Calculated properties

Compound & Symmetry & Case & Functional & Remark & Result & experiment \\
\hline
RuNiAl2 intermetallic & P4/mmm & Fe_Ni center, doped with 25% iron & DFT-PBEsol & - & DOS within ~0.4 eV of EF 0.499 states/eV per atom & - \\
ordered Hf0.5Zr0.5Cl4 & P2 & - & DFT (LDA) & doubtful & hole effective mass (harmonic mean over directions) 1.386 m₀ & - \\
CoCu intermetallic & C2/m & (100) surface plane, 8.1 Å thick film & DFT-r2SCAN & - & DOS within ~0.2 eV of EF 0.571 states/eV per atom; DOS spin polarization near EF -47.36 %; maximum site-projected spin moment 1.878 μB & - \\
As1 Be1 Ge1 P1 & R3m & V_As^{0} center, 28-atom simulation cell, with respect to the elemental phases & PET-OMat-S (machine-learned potential) & - & defect formation energy 1.36 eV & - \\
ordered Sr0.875Ca0.125 & Fm-3m & - & DFT-PBE & - & Hill-averaged Poisson ratio 0.291; vL (polycrystal) 2.854 km s⁻¹; transverse elastic wave velocity in the polycrystal 1.550 km s⁻¹; elastic-constant Debye temperature TD 137.0 K; highest Gamma-point phonon wavenumber of the calculated cell 131.5 cm^-1 & - \\
Ge1 Sb2 Te4 & R3m & 2D sheet, 1L & r2SCAN+rVV10 & doubtful & valence band maximum below the vacuum level 4.65 eV & - \\
CdCl2-type CoCl2 & - & 2D sheet, 1L & DFT (LDA) & - & cleaving energy 0.23 J/m^2 & - \\
Ti3MoAl8 & Imm2 & neutral Ti-on-Al antisite (site 1 of 8), 24-atom cell, from the pure elements & DFT-PBEsol & - & defect formation energy 0.06 eV & - \\
sodium platinum hydride Na2PtH4 & I4/mmm & - & DFT-PBEsol & - & atomic volume 12.8 A^3/atom & volume = 13.49 Å³/atom (diffraction) \\
(10-11)-oriented R8 Si surface & - & hydrogen-terminated film, 10.5 Å thick & DFT-PBE & - & nucleus-to-nucleus film thickness excluding hydrogen atoms 9.423 Å; d_min (non-H atoms only) 2.326 Å & - \\
Li2SbNbO6 & R-3 & (11-20) surface, 10.3 Å film & MACE-MPA-0+D3(BJ) (machine-learned potential) & - & surface formation energy 1.36 J/m^2 & - \\
tantalum palladium sulfide Ta2PdS6 & C2/m & 2D sheet, N = 2 layers & rSCAN & - & WF 5.64 eV & - \\
Cd2In2O5 & P-3m1 & sheet, 2 layers & SevenNet-0+D3(BJ) (machine-learned potential) & - & cleaving energy 0.39 J/m^2 & - \\
Ti5Nb intermetallic & P6/mmm & - & DFT-r2SCAN & - & DOS within ~0.4 eV of EF 1.148 states/eV per atom & - \\
indium gallium aluminum antimonide InGaAl2Sb4 & Pm & Ge_Al center (site 1 of 2), 1/8 substitution & DFT-PBE & - & unit cell dimension a 7.333 Å; b-axis lattice constant 4.468 Å; lattice constant c 7.777 Å; mean dopant-site bond length (CN = 4) 2.761 Å; volume change per atom 0.859 % & - \\
AlTaN2O & Cc & - & DFT-PBE & - & shortest interatomic contact 1.773 Å & - \\